Computed values

| Crystal | Symmetry | experiment | Theory | Volume per atom [Å3/atom] |
|---|---|---|---|---|
| Ga₂CrTe₃ (gallium chromium telluride) | R3m, #160 | - | r²SCAN+D4 | 26.9 |
| Sr₂ZnO₂Se | R3m, #160 | - | r²SCAN | 19.6 |
| K2NiF4-type CaNdAlO₄ | I4mm, #107 | - | r²SCAN | 11.7 |
| Ca₅Mg₄N₆ (calcium magnesium nitride) | C2/m, #12 | - | r²SCAN | 14.3 |
| Sc₂GaTe (scandium gallium telluride) | Cmcm, #63 | - | r²SCAN | 22.6 |
| Ag₂AuSn intermetallic | Pmmn, #59 | - | PBEsol | 18.2 |
| breithauptite (NiSb) | P6₃/mmc, #194 | volume = 17.22 Å³/atom (diffraction) | r²SCAN | 17.1 |
| LaRh2P2 | P4/nmm | - | r²SCAN | 16.9 |